optB88-vdW run on ordered Si2.5Ge0.5C2 (P3m1, #156) finished: D(E) averaged from about 0.2 eV below to about 0.2 eV above E_F = 0.169 states/eV per atom
PET-OMat-S (machine-learned potential) run on Ni-In compound NiIn3 (P6_3/mmc, #194) (remark: doubtful: it relaxed to a cell whose proportions differ from the given one's by over 8%; without LO-TO splitting) finished: highest Γ-point phonon frequency = 185 1/cm
DFT (PBE) run on brookite (TiO2), (001) biaxial strain, ε = -4.5% finished: mean atomic volume = 10 A^3/atom; vs experiment: unstrained TiO2 (Pbca): volume = 10.72 Å³/atom (diffraction)
PBE+D3(BJ) run on titanium molybdenum rhenium sulfide (TiMo2ReS8) (P3m1, #156), (0001) biaxial strain, ε = +2% finished: total magnetic moment per atom = 0.0 Bohr magnetons per atom
DFT (PBEsol) run on Zr2SiO3 (P-6m2, #187) finished: calculated band gap E_g = 0.0 eV
PET-MAD-S 1.6 (machine-learned potential) run on SnPb4SSe4 (I4mm) (remark: doubtful: it includes the strain energy of another functional's geometry) finished: formation enthalpy = -0.6 eV atom⁻¹
SevenNet-0 (machine-learned potential) run on ordered PtGe0.125Si0.875 (Cm, #8) finished: mean atomic volume = 16 A^3/atom
DFT (PBEsol) run on antiperovskite Ca3SnO (Pm-3m, #221), [001], [110] shear strain component = +2.4% finished: E(ε) − E(0) = 2.123 meV per atom, shear stress σ_s = 1.303 GPa
HSE06 hybrid DFT run on ordered Si0.5Sn0.5 (P6_3mc, #186) finished: calculated min. direct gap = 0.701 eV
PET-OMat-S+D3(BJ) (machine-learned potential) run on tantalum oxide (Ta2O5) (Cmmm, #65), (100) biaxial strain, ε_∥ = +2%, ε_⊥ = 0 finished: E(ε) − E(0) = 18.90 meV per atom, average of the two in-plane principal stresses (tension taken as positive) = 10.28 GPa
r2SCAN meta-GGA run on tungsten molybdenum silicide (W2MoSi6) (C2/m, #12), (010) biaxial strain, ε = -1% finished: largest Si–ligand distance in the first coordination shell = 2.619 Å, lattice strain perpendicular to the (010) planes = 0.506 %
DFT (PBEsol) run on ordered W0.6Mo0.4Si2 (Fmmm, #69), under uniaxial strain of +3% in the [100] direction finished: largest Mo–ligand distance in the first coordination shell = 2.661 Å, mean strain normal to the load axis = -0.369 %
DFT (PBE) run on lead bismuth tantalum oxide (Pb2BiTaO6) (Fm-3m, #225) finished: calculated band gap E_g = 0.7 eV
RPBE run on Pb2ZrHfO6 (P4/mmm) finished: calculated band gap E_g = 2.4 eV
PBE+D3(BJ) run on GaP (P-6m2) finished: mean atomic volume = 17 A^3/atom; vs experiment: GaP (F-43m): volume = 20.24 Å³/atom (diffraction)
DFT (PBEsol) run on silver tin bromide (Ag2SnBr6) (Fm-3m, #225) finished: conduction-band effective mass = 0.46 m_e
optB88-vdW run on Nb3MoSi8 (P2/m), on the lattice of W3MoSi8 finished: D(E) averaged from about 0.4 eV below to about 0.4 eV above E_F = 0.302 states/eV per atom
RPBE run on cesium rubidium cadmium fluoride (CsRbCd2F6) (Fm-3m, #225), under uniaxial strain of -2% in the [111] direction finished: conduction-band effective mass = 0.43 m_e
PET-OMat-S (machine-learned potential) run on PtCo3Sn2Si2 (Pm) (remark: without LO-TO splitting) finished: highest Γ-point phonon frequency = 384 1/cm
PET-OMat-S (machine-learned potential) run on ZrGeTe (P4/nmm, #129) finished: mean atomic volume = 22 A^3/atom; vs experiment: volume = 21.42 Å³/atom (diffraction)
HSE06 hybrid DFT run on manganese tantalum oxide (Mn2Ta2O7) (Fd-3m, #227), AFM, alternating (001) planes finished: calculated min. direct gap = 3.881 eV, maximum atom-resolved spin moment = 4.633 μB
DFT (PBEsol) run on sodium scandium hafnium oxide (NaScHf2O6) (Pmm2, #25), under 4.5 GPa finished: mean atomic volume = 13 A^3/atom
MACE-MPA-0 (machine-learned potential) run on Hf3Si3N8 (C2, #5) finished: frequency of the lowest Γ-point optical mode (negative values denote imaginary frequencies) = 79.65 1/cm
DFT (PBE) run on yttrium scandium indium nitride (Y2ScInN4) (C2/m, #12) finished: mean atomic volume = 14 A^3/atom